Simulation summary

Task: estimate the HSE06@PBE result for monoclinic Nb₂O₅ (niobium pentoxide) in P2/m.
Answer: calculated band gap 3.6 eV
In experiments on it, the band gap is 3.1 eV (monoclinic, powder, diffuse reflectance spectroscopy).

Task: estimate the PBE+D3(BJ) result for tetragonal CaSnO₂ in P4mm.
Answer: softest optical mode frequency at q = 0 (negative if unstable) 162.3 cm^-1, average high-frequency dielectric constant 5.726 and long-wavelength refractive index n_∞ averaged over polarisation directions 2.393

Task: estimate the PBE result for cubic SrCd₃O₄ in Pm-3m.
Answer: polycrystalline P-wave velocity 5.046 km/s, polycrystalline shear wave velocity 2.701 km/s and Debye temperature Θ_D from the average sound velocity 368.1 K

Task: estimate the GLLB-SC result for tetragonal SnSi₇Ge₈ in P-4m2 (strained +3% in shear between [001] and [100]).
Answer: calculated direct gap E_g,dir 0.503 eV